{"compound": "GeO2", "space_group": "#152", "system": "temperature: 300", "method": "Boltzmann equation in PET-MAD, on a structure that the potential relaxed and DFT didn't", "mean LTC at room temperature (phonon Boltzmann equation, machine-learned force field) [W/(m K)]": 6.74, "lattice thermal conductivity (LTC) along the highest-LTC direction, MLFF-based BTE, 300 K [W/(m K)]": 10.39, "lowest directional lattice thermal conductivity at room temperature from the Boltzmann transport equation with a machine-learning interatomic potential [W/(m K)]": 4.91, "lattice thermal conductivity anisotropy ratio κ_max/κ_min at room temperature (BTE, machine-learned potential)": 2.12, "directionally averaged lattice thermal conductivity κ_L of the isotopically pure crystal at room temperature from the phonon BTE with an ML potential [W/(m K)]": 6.82, "mean relative phonon linewidth at room temperature (BTE, machine-learning potential) [%]": 1.62, "observed": "GeO2 (P42/mnm): thermal conductivity 52.9 W/(m K) (film, 1100 nm, along c, 300 K, time-domain thermoreflectance)"}
{"compound": "Co3AlO6", "space_group": "R3", "method": "r²SCAN", "bulk elastic modulus [GPa]": 272}